MgIn3ON3 (space group Pmc21) by r2SCAN+rVV10 => average volume per atom 14.7 Å3/atom
LiAlSiS$_{4}$ (space group No. 82) by r2SCAN => average volume per atom 20.8 Å3/atom
ZrSe3 (space group P21/m) by r2SCAN+rVV10 => average volume per atom 24.1 Å3/atom [measured: volume = 23.74 Å³/atom (diffraction)]
ThMo$_{6}$Te$_{3}$Se$_{5}$ (space group No. 146) by r2SCAN+rVV10 => average volume per atom 22.3 Å3/atom
Cu$_{2}$MgNb$_{2}$O$_{8}$ (space group No. 12) by r2SCAN+U => average volume per atom 11.6 Å3/atom
K$_{8}$TaMo$_{7}$O$_{24}$ (space group No. 221) by r2SCAN => average volume per atom 12.1 Å3/atom
CsPr$_{2}$LuI$_{2}$O$_{12}$ (space group No. 147) by r2SCAN0 => average volume per atom 16.3 Å3/atom
Mg$_{3}$SnBr$_{3}$ (space group No. 221) by PBEsol => average volume per atom 26.1 Å3/atom
MgZr (space group Pm-3m) by r2SCAN => average volume per atom 21.8 Å3/atom
LiAlW4Si7N16 (space group R3m) by r2SCAN => average volume per atom 10.8 Å3/atom
CaPt2Be2 (space group I4/mmm) by r2SCAN => average volume per atom 15.6 Å3/atom
Rb$_{2}$BaPb$_{2}$UO$_{9}$ (space group No. 164) by HSE06 => average volume per atom 15.5 Å3/atom
Rb$_{8}$Au$_{2}$O (space group No. 65) by r2SCAN => average volume per atom 51.8 Å3/atom
BaTlP (space group Pnma) by r2SCAN => average volume per atom 31.5 Å3/atom
NaGaSnP$_{2}$ (space group No. 186) by HSE06 => average volume per atom 23.1 Å3/atom
Ca$_{5}$SnBr$_{4}$ (space group No. 87) by r2SCAN => average volume per atom 29.0 Å3/atom